DFT results

When sphalerite (SZn) ((001) biaxial strain, ε = +2%) is calculated with Stillinger-Weber (force field), the volume is 20 Å³ per atom. In the lab, unstrained SZn (F-43m) shows a volume of 20.51 Å³/atom (diffraction).